## orthorhombic magnesium mercury zinc sulfide (MgHg$_{4}$Zn$_{2}$S$_{7}$) (Imm2, orthorhombic)
PBEsol+D3 results
remark: doubtful: it includes the strain energy of another functional's geometry
energy of formation: -0.63 eV per atom

## monoclinic Be$_{4}$Mg$_{2}$SeTe$_{5}$ (Cm, monoclinic), at 1 GPa
BEEF-vdW results
remark: doubtful
mean electron mass: 0.40 electron masses

## hexagonal ytterbium palladium arsenide (YbPdAs) (P$\bar{6}$2m, hexagonal), at 4 GPa
PBEsol results
remark: doubtful: the pseudopotential, basis or grid may have caused an error
volume: 17.6 Å³ per atom

## monoclinic barium bismuth antimonide (Ba$_{3}$Bi$_{2}$Sb$_{4}$) (C2/c, monoclinic)
PBEsol results
density: 6.526 g/cm³
mean distance to the nearest neighbour: 3.128 Å
lattice constant a: 15.41 Å
lattice constant b: 12.88 Å
lattice constant c: 6.789 Å
β of the conventional cell: 95.84 °

## RbCdSbCl6 (P312), +1.2% biaxial strain in the (0001) plane
MACE-MPA-0 (machine-learned potential) results
volume: 35.1 Å³ per atom

## orthorhombic calcium gold phosphide (Ca$_{2}$AuP) (Cmcm, orthorhombic)
r2SCAN results
density: 4.806 g/cm³
mean distance to the nearest neighbour: 2.859 Å
lattice constant a: 4.080 Å
lattice constant b: 19.14 Å
lattice constant c: 5.452 Å
mean distance from the P site to its 6 nearest neighbours: 2.817 Å

## β-oxygen, biaxially strained by +1% in the (0001) plane
r2SCAN results
largest spin moment on one atom: 0.653 μB

## orthorhombic calcium zirconate (Pnma, orthorhombic), biaxially strained by +0.8% in the (010) plane
HSE06 results
theoretical smallest direct gap: 5.623 eV
energy relative to the unstrained cell: 1.477 meV/atom
mean in-plane stress, positive in tension: 2.774 GPa

## rhombohedral Al$_{4}$As$_{7}$B$_{3}$ (R3m, rhombohedral)
r2SCAN results
energy of formation: -0.16 eV per atom

## CdHg3MgSe5 (Imm2), at 4.5 GPa
EV93 results
remark: doubtful
extinction coefficient at 589 nm: 0.414
refractive index at 193 nm: 2.277

## tetragonal intermetallic Ti$_{4}$VSn$_{3}$ (I4/mmm, tetragonal)
optB88-vdW results
density of states within about 0.2 eV of the Fermi level: 0.813 states/eV per atom
spin polarisation near the Fermi level: 5.05 %
largest spin moment on one atom: 0.511 μB

## tetragonal Ag$_{2}$CuNTe$_{4}$ (I$\bar{4}$, tetragonal)
PBEsol results
energy of formation: 0.32 eV per atom

## tetragonal nickel aluminum silicide (Ni$_{12}$AlSi$_{3}$) (P4/mmm, tetragonal)
HSE06 results
volume: 10.5 Å³ per atom

## trigonal LaO$_{6}$PtSb (P$\bar{3}$1c, trigonal)
BEEF-vdW results
energy relative to the P312 order: -0.180 meV/atom

## CsBrF6 (R-3m)
SevenNet-l3i5 (machine-learned potential) results
energy of formation: -1.60 eV per atom

## tetragonal GePb$_{7}$Sn$_{8}$ (P$\bar{4}$, tetragonal), at 1 GPa
PBEsol results
density of states within about 0.4 eV of the Fermi level: 0.194 states/eV per atom

## cubic intermetallic Ti$_{2}$Ir (Fd$\bar{3}$m, cubic)
r2SCAN results
lattice constant a: 11.64 Å
density: 9.700 g/cm³
mean distance to the nearest neighbour: 2.585 Å
shortest distance from Ir to its first shell of neighbours: 2.581 Å
longest distance from Ir to its first shell of neighbours: 2.606 Å

## tetragonal As$_{3}$B$_{2}$In$_{4}$Sb$_{3}$ (P$\bar{4}$m2, tetragonal)
r2SCAN results
energy of formation: 0.10 eV per atom

## cinnabar (mercury sulfide), at 1.5 GPa
r²SCAN+D3(BJ) results
volume: 22.9 Å³ per atom
lab value: HgS (P3221) at ambient pressure: volume = 23.55 Å³/atom (diffraction)

## cubic intermetallic Ni$_{3}$Ga (Fm$\bar{3}$m, cubic)
MACE-MPA-0 (machine-learned potential) results
energy of formation: -0.24 eV per atom

## orthorhombic cesium yttrium mercury selenide (CsYHgSe$_{3}$) (Cmcm, orthorhombic), +0.75% [010] uniaxial strain
vdW-DF-C09 results
mean electron mass: 0.22 electron masses

## W3Pt2 (P63/mmc)
LDA results
density of states within about 0.2 eV of the Fermi level: 1.199 states/eV per atom

## Mn3Si4 (I4/mmm), spins ferromagnetic
MS-B86bl results
remark: doubtful: it includes the strain energy of another functional's geometry
energy of formation: -0.31 eV per atom

## tetragonal Cd$_{3}$Se$_{5}$Sn$_{3}$Te (P4mm, tetragonal), in the unit cell of Sn$_{3}$Ge$_{3}$Se$_{5}$Te
BLYP results
theoretical band gap: 0.00 eV

## rhombohedral intermetallic Au$_{2}$CuSn$_{4}$ (R$\bar{3}$m, rhombohedral), in the unit cell of Au$_{2}$AgSn$_{4}$
PBEsol results
density of states within about 0.2 eV of the Fermi level: 0.422 states/eV per atom

## tetragonal barium gold tin arsenide (Ba$_{2}$Au$_{3}$Sn$_{4}$As) (P$\bar{4}$m2, tetragonal)
PET-MAD-S 1.6 (machine-learned potential) results
remark: without LO-TO splitting
top optical phonon: 160 cm⁻¹

## monoclinic Ag$_{4}$GeSe$_{2}$Te$_{4}$Ti (Cm, monoclinic)
r2SCAN results
volume: 29.2 Å³ per atom

## tetragonal intermetallic HfTiMoPd (P4mm, tetragonal), +3.6% equibiaxial strain in (001), other strain components zero
LDA+SOC results
density of states within about 0.2 eV of the Fermi level: 0.748 states/eV per atom
mean Fermi velocity: 3.383 10⁵ m/s

## monoclinic mercury indium antimonide (HgInSb) (C2/m, monoclinic)
PBEsol+D3(BJ) results
density of states within about 0.2 eV of the Fermi level: 0.359 states/eV per atom

## rhombohedral CaCoLa$_{2}$O$_{12}$SrTe$_{2}$ (R3, rhombohedral)
r²SCAN+rVV10 results
remark: doubtful
hole mass (harmonic mean over directions): 8.410 m_e

## monoclinic barium calcium oxide (BaCa$_{5}$O$_{6}$) (C2/m, monoclinic), biaxially strained by +1.5% in the (001) plane
PBEsol results
remark: doubtful
mean electron mass: 0.55 electron masses

## cubic zirconium arsenide (Zr$_{3}$As$_{4}$) (I$\bar{4}$3d, cubic)
r2SCAN results
volume: 19.5 Å³ per atom